Computed values

MACE-MPA-0 (machine-learned potential) predicts that CrFe3N4 [Pc] has a softest optical mode frequency at q = 0 (negative if unstable) of 25.38 cm⁻¹.

optB88-vdW predicts that TiPd5Si [P4/mmm] has a density of states N(E) averaged over approximately E_F ± 0.2 eV of 0.477 states/eV per atom, a G_VRH of 69.44 GPa, a Hill Young's modulus E_H of 183.8 GPa, a second-order elastic constant C11 of 245.4 GPa, a second-order elastic constant C12 of 148.4 GPa and a second-order elastic constant C13 of 127.1 GPa.

DFT (PBEsol) predicts that ZnK2Rb2P2 [R-3m] has a calculated direct band gap of 1.054 eV.

r2SCAN+D3(BJ) predicts that BiSe2 [R-3m] has a density of states N(E) averaged over approximately E_F ± 0.2 eV of 0.812 states/eV per atom.

rVV10 gives SnHfS4 [P2/m] (lattice fixed to that of SnPtS4) a density of states N(E) averaged over approximately E_F ± 0.2 eV of 0.107 states/eV per atom.

DFT (PBEsol) predicts that TaYN2O [Fmmm] has a lattice parameter along the a axis of 7.661 Å, a lattice parameter b of 7.741 Å, a cell length c of 8.154 Å, a ρ_calc of 8.623 g/cm^3, an average nearest-neighbor distance of 2.099 Å and a shortest Ta–X distance (X any atom) of 2.024 Å.

hybrid DFT (HSE06) predicts that ZnSr2O3 [P-3m1] (remark: doubtful) has a harmonic mean of the directional hole effective masses of 1.109 m0.

r2SCAN+rVV10 gives In2Ga2P3As [Pm] (+1.5% biaxial strain in the (001) plane) a conduction-band effective mass of 0.08 m0.

DFT (r2SCAN) predicts that ZnIrCa2C [P4/mmm] (at p = 15 GPa) has a density of states N(E) averaged over approximately E_F ± 0.2 eV of 0.423 states/eV per atom.

PET-OMat-S (machine-learned potential) predicts that HfTi2CrN4 [Cmmm] (-0.5% strain applied along the [010] axis) has a strain-induced change in total energy of 0.360 meV per atom and a σ_uniaxial (tensile > 0) of -2.304 GPa.

DFT (PBEsol) gives Zr3RhFe2Al3 [P-62m] a second-order elastic constant C33 of 181.6 GPa, a second-order elastic constant C44 of 84.90 GPa, a Voigt-Reuss-Hill Poisson ratio ν_VRH of 0.334, a v_L (polycrystal) of 5.919 km/s, a v_t (polycrystal) of 2.952 km/s and a Θ_D (elastic) of 392.9 K.

When WMgO4 (wolframite, P2/c) is measured, a = 4.689, b = 5.675, c = 4.928 Å (powder x-ray diffraction, on the paper's own axes). When unstrained WMgO4 (P2/c) is measured, the density is 6.89 g/cm³. DFT (PBEsol) predicts that wolframite-type WMgO4 [P2/c] (-0.75% strain applied along the [100] axis) has a lattice parameter along the a axis of 4.654 Å, a lattice parameter b of 5.698 Å, a cell length c of 4.941 Å, a ρ_calc of 6.898 g/cm^3, an average nearest-neighbor distance of 1.881 Å and a shortest W–neighbor distance in the first coordination shell of 1.804 Å.

DFT (PBEsol) gives Ir7Pt [Fmm2] (+3% uniaxial strain along [001], other dimensions held) a density of states N(E) averaged over approximately E_F ± 0.2 eV of 1.344 states/eV per atom, a strain-induced change in total energy of 22.91 meV per atom and a σ_uniaxial (tensile > 0) of 16.24 GPa.

TASK predicts that SnGeCSi5 [P222] (-1.5% strain applied along the [001] axis) has a density of states N(E) averaged over approximately E_F ± 0.2 eV of 0.062 states/eV per atom.

PET-OMat-S (machine-learned potential) gives Al3Co5 [P3m1] an atomic volume of 12.2 Å3/atom.

DFT (r2SCAN) predicts that TiTa2SiC4 [P3m1] has a density of states N(E) averaged over approximately E_F ± 0.2 eV of 0.454 states/eV per atom, a G_VRH of 69.66 GPa, a Hill Young's modulus E_H of 187.4 GPa, a second-order elastic constant C11 of 319.4 GPa, a second-order elastic constant C12 of 129.3 GPa and a second-order elastic constant C13 of 165.1 GPa.